MgCu₂ [I4/mmm, #139] / PBE+D3(BJ) / volume per atom 13.5 Å^3/atom; vs measured: MgCu2 (Fd-3m): volume = 14.42 Å³/atom (diffraction)
TiSi₂ [Fm3̄m, #225] / PET-MAD-S 1.6 (machine-learned potential) (remark: doubtful: the cell is unstable against strain in DFT) / elastic constant C11 49.53 GPa / elastic constant C12 146.4 GPa / elastic constant C44 -106.7 GPa
Sn₂SSe [Pmn2₁, #31], at 6 GPa / LDA / lowest ω_opt(Γ) (< 0 if imaginary) 38.67 cm-1
Zn₃Al₂Ge₃N₈ [Pm, #6], -1.6% uniaxial strain along [100] / PBEsol / electronic DOS in a window of about ±0.4 eV centered on the Fermi energy 0.142 states/eV per atom / strain energy 1.701 meV per atom / uniaxial tensile stress (negative in compression) -2.584 GPa
LiBeAs [P4/nmm], -1% uniaxial strain along [100] / LDA / volume per atom 13.6 Å^3/atom; vs measured: unstrained LiBeAs (P4/nmm): volume = 14.57 Å³/atom (diffraction)
Al4SbAs3 [P-43m] / r²SCAN / elastic constant C44 52.86 GPa / Poisson's ratio νH in the Hill approximation 0.254 / Vickers hardness HV from an empirical formula 6.222 GPa / polycrystalline longitudinal sound velocity 5.690 km/s / transverse sound velocity vt of the polycrystalline aggregate 3.268 km/s / Debye temperature derived from elastic moduli 372.3 K
Li₂CrTe₂ [P4̄m2, #115] / HSE03 / largest local magnetic moment (spin contribution) 3.961 Bohr magnetons
In₃GaTe₂Se₂ [Cm, #8], -1.5% uniaxial strain along [100] / PBE+D3(BJ) / first-shell Te bond distance (max.) 2.837 Å / mean ε_trans 0.289 %